First-principles data

At the HSE06 with spin-orbit coupling level, alpha-GeSe in Pnma shows a minimum direct gap minus fundamental gap from HSE06 with spin-orbit coupling of 0.00 eV and a SOC-induced band gap narrowing (HSE06) of 0.03 eV. According to Meep, on r2SCAN with the gap of HSE06, Ca3Mg2Al4Si4P2 in C2/m has a transmittance of the wire-grid polariser at a wavelength of 365 nm of 58 %. According to r2SCAN+rVV10, zinc-blende HgO has a V/N of 17.5 Å³/atom. As measured, HgO (Imm2) has a volume of 16.13 Å³/atom (diffraction). According to r2SCAN+rVV10, the (1 0 2) Cu2ZnS6 surface in Pnnm has a surface energy γ of 0.56 J m-2. According to HSE06, GaSnNbO6 in Pna21 has a net magnetic moment μ of 0.00 μB per atom. At the r2SCAN with the gap of HSE06, with independent particles level, Si7Se12S2 in C2 shows a k_film(193 nm) of 1.15 and a n_film(193 nm) of 2.22. According to vdW-DF3-opt2, NbTe3 in Cmcm has a V/N of 26.2 Å³/atom. According to r²SCAN, CuTaWSe4 in Pmn21 (temperature: 300) has a κL along c at 300 K (r2SCAN-BTE) of 3.72 W m-1 K-1. According to HSEsol, GdAu3O6 in C2/c (remark: the magnetic order is undecided) has a net magnetic moment μ of 0.00 μB per atom. At the r2SCAN+rVV10, from the Fermi surface level, MgHgCd in I4mm shows an average plasma frequency of 6.87 eV. At the HSE06 level, ZnMnSe2 in I-42d shows a V/N of 24.5 Å³/atom. According to r2SCAN+rVV10, LiBi3S5 in P-1 has a net magnetic moment μ of 0.00 μB per atom.